KAu(CN)2 (R-3): calculated and measured properties

### Volume
| source | value | notes |
|---|---|---|
| DFT (PBEsol) | 21.82 Å³/atom | calculated |
| MACE-MPA-0 (machine-learned potential) | 23.55 Å³/atom | calculated |
| DFT (PBE) | 24.12 Å³/atom | calculated |
| SevenNet-0 (machine-learned potential) | 24.3 Å³/atom | calculated |
| r2SCAN meta-GGA | 22.21 Å³/atom | calculated |
| expt. | 22.41 Å³/atom | diffraction |

### Lattice constant c
| source | value | notes |
|---|---|---|
| r2SCAN meta-GGA | 26.64 Å | calculated |
| DFT (PBE) | 26.3 Å | calculated |
| expt. | 26.357 Å | - |
| expt. | 26.36 Å | - |

### Lattice constant a
| source | value | notes |
|---|---|---|
| DFT (PBE) | 7.561 Å | calculated |
| r2SCAN meta-GGA | 7.209 Å | calculated |
| expt. | 7.28 Å | - |

### Density
| source | value | notes |
|---|---|---|
| r2SCAN meta-GGA | 3.58 g/cm³ | calculated |
| DFT (PBE) | 3.306 g/cm³ | calculated |
| expt. | 3.452 g/cm³ | - |
| expt. | 3.45 g/cm³ | 298 K |